Simulation summary

lithium magnesium germanide Li₂MgGe₃ (space group Cmcm), (110) face | r²SCAN+rVV10 | E_vac − EF: 3.24 eV
CsFe2As2 (space group I4/mmm) | r2SCAN | G: 25 GPa | Young's modulus E: 61 GPa
Ag1 Br1 F3 H1 Sr3 (space group Imm2) | r2SCAN | magnetic moment per atom: 0.00 Bohr magnetons per atom
Be1 Ga1 N1 S1 (space group R3m) | HSE06 | minimum direct CB1–CB2 splitting near the CBM (HSE06, up to 5 eV): 1.29 eV
Mg3Hf2TiPt6 (space group I4/mmm) | r2SCAN | magnetic moment per atom: 0.00 Bohr magnetons per atom
Cd1 Ge2 I6 (space group R3̄) | HSE06 | computed smallest direct gap: 3.15 eV
ScMgRuSb (space group F-43m) | r²SCAN with the gap of HSE06, with independent particles | extinction coefficient κ of the film at a wavelength of 365 nm: 2.95 | real part of the film's complex refractive index at 365 nm: 3.96
Bi1 Sb3 Te6 (space group P2₁/m) | HSE06 | computed smallest direct gap: 0.92 eV [observed: Bi1 Sb3 Te6 (alloy, R-3m): band gap = 0.17 eV (FTIR absorption edge)]
magnesium tungsten nitride Mg₃WN₄ (space group Pmn2₁) | r2SCAN | electronic dielectric constant: 4.57 | min ω_opt(Γ): 124 cm⁻¹ | wavenumber of the highest vibrational mode at the Brillouin zone center with TO–LO splitting: 917 cm⁻¹
lithium zinc gallium oxide LiZnGaO₃ (space group C222) | HSE06 | magnetic moment per atom: 0.00 Bohr magnetons per atom
tantalum selenide TaSe₂ (space group C2/m) | r²SCAN, from the optical spectrum | free-carrier plasma energy: 2.80 eV [observed: TaSe2 (P63/mmc): plasma energy = 0.746 eV (single crystal, along c, polarised reflectivity)]
copper magnesium niobium telluride Cu₄MgNb₂Te₈ (space group I4̄2m) | strained cells' levels (r²SCAN, without spin-orbit coupling) | DP constant for holes: 0.7 eV
ScMgB4 (space group P6/mmm) | r2SCAN | bulk modulus K: 170 GPa
zirconium titanium telluride ZrTiTe₄ (space group P2/m) | r²SCAN+rVV10 | magnetic moment per atom: 0.00 Bohr magnetons per atom
zinc tin oxide Zn₂Sn₃O₈ (space group C2/m) | r2SCAN | V/N: 12.3 Å³ per atom
potassium barium copper antimonide KBaCu₂Sb₂ (space group P2₁/c) | r²SCAN+rVV10 | computed electronic band gap: 0.00 eV